Simulation summary

β-Ta2N by GGA-PBEsol -> formation enthalpy -1.07 eV atom⁻¹ [expt.: formation enthalpy = -270.7 kJ/mol (298.15 K, combustion bomb calorimetry)]
NaBiS2 (space group P4/mmm) by MACE-MPA-0 (machine-learned potential) -> formation enthalpy -0.67 eV atom⁻¹
Nb2WVO8 (space group Cmm2) by LAK (remark: doubtful: it includes the strain energy of another functional's geometry) -> formation enthalpy -2.73 eV atom⁻¹
K2ClBr (space group P4mm) by LDA -> formation enthalpy -2.29 eV atom⁻¹
TiGeO4 (space group Pmn21, #31) by GGA-PBE -> formation enthalpy -2.33 eV atom⁻¹
RuCoNi2 (space group R3m, #160) by MACE-MPA-0 (machine-learned potential) -> formation enthalpy 0.22 eV atom⁻¹
LaScB2S6 (space group R-3) by AM05 (remark: doubtful: it includes the strain energy of another functional's geometry) -> formation enthalpy -1.20 eV atom⁻¹
La2TiFeO6 (space group Fm-3m, #225) by GGA-PBE -> formation enthalpy -2.77 eV atom⁻¹